Computed values

DSH run on CsSrCaO6Br (space group R3), on the lattice of CsSrCaO6I finished: computed band gap = 5.09 eV
EAM (force field) run on Ti2Mo8AlNi (space group No. 2), at a pressure of 6 GPa finished: volume = 15.2 Å³ per atom
HSE06 hybrid DFT run on V4ZnAlC2 (space group No. 187), uniaxially strained by +2% along [1-100] finished: density of states within about 0.2 eV of the Fermi level = 0.390 states/eV per atom, energy relative to the unstrained cell = 3.971 meV/atom, uniaxial stress, positive in tension = 5.972 GPa
PBEsol+DMFT run on Fe2AlB2 MAB phase finished: computed band gap = 0.00 eV [measured: band gap 0 eV (metallic, no gap)]
SevenNet-l3i5 (machine-learned potential) run on Ti4CoCu3 (space group No. 107), +1.6% equibiaxial strain in (001), other strain components zero finished: energy relative to the unstrained cell = 6.741 meV/atom, mean in-plane stress, positive in tension = 4.630 GPa
SCAN0 run on Cu2C2N2SeS (space group No. 6) finished: computed band gap = 4.01 eV
evGW@r²SCAN run on NaCd2InSe4 (space group No. 121) finished: computed smallest direct gap = 2.312 eV
r2SCAN meta-GGA run on Sr3NbFe2Se9 (space group No. 164) finished: density of states within about 0.4 eV of the Fermi level = 0.567 states/eV per atom, spin polarisation near the Fermi level = -28.53 %, largest spin moment on one atom = 3.372 μB